Computed values

| formula | space group | case | functional | result | experiment |
|---|---|---|---|---|---|
| monoclinic SrCd2P2 | C2/m | - | PET-OMAD-S (machine-learned potential) | shear modulus (Hill average) 35.33 GPa; Young's modulus (Hill average) 88.80 GPa; highest zone-centre vibration of the computed cell 286.8 cm⁻¹; Poisson's ratio (Hill average) 0.257; longitudinal speed of sound in a polycrystal 4.480 km/s; transverse speed of sound in a polycrystal 2.563 km/s | - |
| sederholmite (NiSe) | - | - | MACE-MPA-0 (machine-learned potential) | shear modulus (Hill average) 22.06 GPa; Young's modulus (Hill average) 62.14 GPa; elastic constant C11 137.6 GPa; elastic constant C12 105.3 GPa; elastic constant C13 87.11 GPa; elastic constant C33 182.1 GPa | - |
| rhombohedral ZnSiN2 | R-3m | [1-100] axis strained uniaxially by +1.5% | GGA-PBEsol | shear modulus (Hill average) 122.5 GPa; Young's modulus (Hill average) 314.5 GPa; energy relative to the unstrained cell 2.479 meV/atom; uniaxial stress, positive in tension 6.707 GPa; Poisson's ratio (Hill average) 0.284 | - |
| bcc Nb | - | pressure: 6 GPa | PET-OMAD-S (machine-learned potential) | shear modulus (Hill average) 25.33 GPa; Young's modulus (Hill average) 72.35 GPa; elastic constant C11 222.9 GPa; elastic constant C12 141.1 GPa; elastic constant C44 18.19 GPa; Poisson's ratio (Hill average) 0.428 | Nb (Im-3m) at ambient pressure: Young's modulus = 110 GPa (polycrystal, 293 K, cast niobium), C44 = 28.7 GPa (single crystal, 300 K); Nb (bcc, Im-3m) at ambient pressure: shear modulus = 37.5 GPa (polycrystal, 298 K, commercial purity), C11 = 252.7 GPa (single crystal), C12 = 134.5 GPa (single crystal, 300 K), Poisson's ratio = 0.397 |
| rutile SnO2 | - | - | GGA-PBEsol | shear modulus (Hill average) 88.29 GPa; Young's modulus (Hill average) 229.7 GPa; elastic constant C11 230.6 GPa; elastic constant C12 163.0 GPa; elastic constant C13 144.1 GPa | shear modulus = 101.67 GPa (rutile, 298 K, Hill average from single-crystal constants, ultrasonic pulse), Young's modulus = 263 GPa (298 K), C11 = 261.7 GPa (cassiterite (rutile structure), 298 K), C12 = 177.2 GPa (single crystal), C13 = 156 GPa (single crystal, ultrasonic pulse superposition) |
| rhombohedral perovskite KNbO3 | - | - | GGA-PBEsol | shear modulus (Hill average) 46.17 GPa; Young's modulus (Hill average) 124.3 GPa; highest zone-centre vibration of the computed cell 891.0 cm⁻¹; Poisson's ratio (Hill average) 0.346; longitudinal speed of sound in a polycrystal 6.485 km/s; transverse speed of sound in a polycrystal 3.146 km/s | - |
| diamond-cubic Ge | Fd-3m | - | PET-OMAD-S (machine-learned potential) | shear modulus (Hill average) 39.44 GPa; Young's modulus (Hill average) 97.97 GPa; elastic constant C11 101.6 GPa; elastic constant C12 44.10 GPa; elastic constant C44 48.73 GPa; Poisson's ratio (Hill average) 0.242 | shear modulus = 56.46 GPa, Young's modulus = 132 GPa, C11 = 129 GPa (cubic, single crystal, 298 K), C12 = 48.2 GPa (single crystal, 298 K, adiabatic), C44 = 68 GPa (cubic), Poisson's ratio = 0.278 (diamond cubic, 125 to 375 K) |
| PbSb2O6-type SrSb2O6 | - | - | GGA-PBEsol | shear modulus (Hill average) 47.72 GPa; Young's modulus (Hill average) 123.2 GPa; elastic constant C11 226.4 GPa; elastic constant C12 106.8 GPa; elastic constant C13 52.99 GPa | - |
| ZrHfO4 | I41/a | - | PET-OMAD-S (machine-learned potential) | shear modulus (Hill average) 76.68 GPa; Young's modulus (Hill average) 201.7 GPa; elastic constant C11 458.3 GPa; elastic constant C12 120.3 GPa; elastic constant C13 60.74 GPa; elastic constant C33 292.6 GPa | - |
| PdCuSnSb | P3m1 | - | PET-MAD-S 1.6 (machine-learned potential) | shear modulus (Hill average) 31.45 GPa; Young's modulus (Hill average) 84.29 GPa; elastic constant C11 120.1 GPa; elastic constant C12 76.95 GPa; elastic constant C13 62.30 GPa; elastic constant C33 148.1 GPa | - |
| tetragonal CuWAl6 | P4/mmm | - | EAM (force field) | shear modulus (Hill average) 33.58 GPa; Young's modulus (Hill average) 88.99 GPa; elastic constant C11 122.0 GPa; elastic constant C12 76.13 GPa; elastic constant C13 67.97 GPa; elastic constant C33 101.5 GPa | - |
| A15 V3Si | Pm-3n | - | PET-OMAD-S (machine-learned potential) | shear modulus (Hill average) 86.05 GPa; Young's modulus (Hill average) 224.1 GPa; elastic constant C11 315.2 GPa; elastic constant C12 125.1 GPa; elastic constant C44 80.53 GPa; Poisson's ratio (Hill average) 0.302 | Young's modulus = 213 GPa (ultrasonic), C11 = 233.6 GPa (single crystal, 77 K, ultrasonic), C12 = 120.9 GPa (A15, single crystal, 298 K), C44 = 81 GPa (A15), Poisson's ratio = 0.298 |